Experimentally, WN2 (R-3m) has a volume of 13.18 Å³/atom (diffraction). We ran DFT-r2SCAN on tungsten dinitride (P-6m2, No. 187) and found that its mean atomic volume is 10 Å³/atom.
When RbKCu2C4 (Pmmm) (2 + 2 superlattice) is calculated with DFT-PBEsol, the mean atomic volume is 23 Å³/atom.
We ran DFT-r2SCAN on MgSnO3 (Cmcm) and found that its mean atomic volume is 11 Å³/atom.
When Ti4MnCr (Cmme, No. 67) (2/2 superlattice) is calculated with DFT-r2SCAN, the mean atomic volume is 15 Å³/atom.